Benchmark for α-CrF4 (P42/mnm)

Formation energy: calculated: r2SCAN+U+rVV10 -2.594 eV/atom; DFT-r2SCAN -2.697 eV/atom; r2SCAN+rVV10 -2.724 eV/atom; r2SCAN+U -2.599 eV/atom | measured: -1203 kJ/mol, or -2.493 eV per atom (formation enthalpy, give or take 0.027, at 298 K, from gas-phase and heterogeneous equilibria)